Simulation summary

Pd2GeSi in C222 by GGA-PBEsol => average volume per atom 15.1 Å3/atom
TaPF in P3m1, uniaxially strained by -1% along [1-100] by LDA => average volume per atom 15.4 Å3/atom
Ti2AlGaO6 in R3, (0001) plane strained biaxially by +3% by GGA-PBEsol => average volume per atom 10.2 Å3/atom
Ge2Si3C5 in R3m by GGA-PBEsol => average volume per atom 11.4 Å3/atom
InGa3Te4 in P3m1, +1.5% uniaxial strain along [1-100] by PBE+D3 => average volume per atom 32.4 Å3/atom
Ni5AgIn6 in Pmmm by CHGNet 0.3.0 (machine-learned potential) => average volume per atom 18.3 Å3/atom
Sc7YN8 in Cmmm by LDA => average volume per atom 11.3 Å3/atom
Ge2STe in Cm, (100) plane strained biaxially by -2.25% by LDA => average volume per atom 21.8 Å3/atom
WSnS4 in Pmn21 by rev-vdW-DF2 => average volume per atom 21.5 Å3/atom
ZnO (zinc oxide) in F-43m, (111) plane strained biaxially by -1% by GGA-PBE => average volume per atom 12.1 Å3/atom [measured: unstrained ZnO (P63mc): volume 11.90 Å³/atom (293 K, diffraction)]
GeSn2N4 in P21/m, uniaxially strained by +2% along [001] by GGA-PBEsol => average volume per atom 15.2 Å3/atom
Pd2InSb in Pmn21 by r²SCAN => average volume per atom 19.6 Å3/atom
YGa3 in Pm-3m by GGA-PBE => average volume per atom 19.6 Å3/atom
Ga4AlP5 in Imm2, (010) plane strained biaxially by -0.5% by PET-OMat-S (machine-learned potential) => average volume per atom 20.7 Å3/atom
Ag2CuAl in P4/mmm, P = 16 GPa by EAM (force field) => average volume per atom 14.2 Å3/atom
ZrO2 in P42/nmc, -1% uniaxial strain along [001] by CHGNet 0.3.0 (machine-learned potential) => average volume per atom 11.6 Å3/atom [measured: unstrained ZrO2 (P42/nmc): volume 11.13 Å³/atom (diffraction)]
KYS2 in R-3m by GGA-PBE => average volume per atom 26.2 Å3/atom [measured: volume 25.54 Å³/atom (293 K, diffraction)]
GaAlAs2 in P3m1, P3m1 configuration, 33% heteroatomic pairs by GGA-PBE => average volume per atom 23.8 Å3/atom
AuTe2Cl in Cmcm, P = 1.5 GPa by GGA-PBE => average volume per atom 27.0 Å3/atom [measured: AuTe2Cl (Cmcm) at ambient pressure: volume 26.16 Å³/atom (diffraction)]
MoV3Se8 in C2/m, (001) plane strained biaxially by -2.4% by PET-OMat-S (machine-learned potential) => average volume per atom 18.8 Å3/atom
LiBiHf2O6 in P4/mmm by r²SCAN => average volume per atom 13.5 Å3/atom
wurtzite aluminum arsenide by SCAN => average volume per atom 22.8 Å3/atom [measured: AlAs (F-43m): volume 22.67 Å³/atom (diffraction)]
Gd2GeSi in Amm2, +1.6% biaxial strain in the (001) plane by GGA-PBEsol => average volume per atom 22.6 Å3/atom
NiGeC in F-43m by MACE-MPA-0 (machine-learned potential) => average volume per atom 11.6 Å3/atom
NbWS4 in P-6m2, (0001) plane strained biaxially by -0.8% by GFN1-xTB (tight binding) => average volume per atom 16.6 Å3/atom
B1 barium sulfide, (001) plane strained biaxially by +1% by WC => average volume per atom 32.6 Å3/atom [measured: unstrained BaS (Fm-3m): volume 32.58 Å³/atom (diffraction)]
YMg3Si2 in P6/mmm, P = 0.5 GPa by GGA-PBEsol => average volume per atom 20.0 Å3/atom
zinc-blende AlP in F-43m, +2.4% biaxial strain in the (110) plane by SevenNet-l3i5+D3(BJ) (machine-learned potential) => average volume per atom 20.8 Å3/atom
Se (selenium) in P3121, (0001) plane strained biaxially by +1.5% by PBE+D3(BJ) => average volume per atom 24.8 Å3/atom [measured: unstrained Se (P3221): volume 27.10 Å³/atom (diffraction)]
Ga3AlN4 in Pm, P = 20 GPa by GGA-PBEsol => average volume per atom 10.2 Å3/atom
CuAlCr4S8 in F-43m by MACE-MPA-0 (machine-learned potential) => average volume per atom 17.6 Å3/atom
Sc2S2Se in I-4m2, P = 3 GPa by LDA => average volume per atom 22.0 Å3/atom